bcc Nb; r2SCAN; volume: 18.0 Å³ per atom [expt.: volume 17.98 Å³/atom (diffraction)]
BaPTe3 [P21/c, No. 14]; revPBE; mean electron mass: 0.48 electron masses
Tb3Al [Pm-3m, No. 221], +2% uniaxial strain along [111], other dimensions held; SevenNet-0 (machine-learned potential); energy relative to the unstrained cell: 2.299 meV/atom; uniaxial stress, positive in tension: 1.312 GPa
AgAl5S8 [F-43m, No. 216], at 3 GPa; PBE; hole mass (harmonic mean over directions): 0.983 m_e
LuYTi2O6 [P4/mmm, No. 123]; PBE; calculated band gap: 0.00 eV
Hf2ZrN2 [R-3m, No. 166], +1.2% biaxial strain in the (10-10) plane; PET-OMAD-S (machine-learned potential); volume: 14.0 Å³ per atom
In2AlGaN4 [P3m1, No. 156]; HSE06@PBE; calculated band gap: 1.70 eV
body-centered cubic Ba; r2SCAN; Poisson's ratio (Hill average): 0.214; longitudinal speed of sound in a polycrystal: 2.192 km/s; transverse speed of sound in a polycrystal: 1.322 km/s; elastic Debye temperature: 108.3 K [expt.: Poisson's ratio 0.28 (bcc, polycrystal, derived from measured elastic moduli), longitudinal speed of sound 2080 m/s (295 K), transverse speed of sound 1.28 km/s, Debye temperature 110 K (bcc)]
TiTaCN [R3m], at 6 GPa; LDA; lattice constant a: 3.032 Å; lattice constant c: 14.89 Å; density: 10.71 g/cm³; mean distance to the nearest neighbour: 2.125 Å; shortest distance from C to its first shell of neighbours: 2.096 Å; longest distance from C to its first shell of neighbours: 2.150 Å
HfPtSe4 [P2/m, No. 10]; rev-vdW-DF2; energy of formation: -0.78 eV per atom
WMo3Se8 [P-6m2]; rev-vdW-DF2; calculated smallest direct gap: 1.310 eV
PbSbAsO6 [P-31c, No. 163], -1.2% biaxial strain in the (0001) plane; r2SCAN+rVV10; calculated smallest direct gap: 3.062 eV
HfZrO4 [R-3m, No. 166], on the lattice of HfTiO4; r2SCAN; mean distance to the nearest neighbour: 2.118 Å; mean distance from the Zr site to its 8 nearest neighbours: 2.139 Å
GeWO5 [Pmma], +1.5% uniaxial strain along [100]; LDA (remark: doubtful); density of states within about 0.4 eV of the Fermi level: 0.171 states/eV per atom
ZrWCB [R3m], +0.75% shear strain between [0001] and [1-100]; PBE; density of states within about 0.2 eV of the Fermi level: 0.403 states/eV per atom; mean Fermi velocity: 4.502 10⁵ m/s; energy relative to the unstrained cell: 0.429 meV/atom; shear stress: 1.526 GPa
InGaSe2 [P-6m2, No. 187]; PBE+D3(BJ); energy of formation: -0.50 eV per atom